Computed values

tetragonal Zr3HfO8 [I-42m] was studied in DFT (PBE), where its heat of formation equals -3.45 eV atom⁻¹. Within DFT (PBE), PbAs2O6 [P-31m] is found to have a heat of formation of -1.28 eV atom⁻¹. γ-GaSe [R3m] was studied in PET-MAD-S 1.6+D3(BJ) (machine-learned potential), where its heat of formation equals -0.69 eV atom⁻¹. Measurements on GaSe (phase not stated) find a formation enthalpy of -146.4 kJ/mol (298 K). orthorhombic PbTiO3 [Amm2] was studied in DFT (PBE), where its heat of formation equals -2.29 eV atom⁻¹. When PbTiO3 (P4mm) is measured, the formation enthalpy is -2.476 eV/atom (298 K, Kubaschewski's thermochemical tables).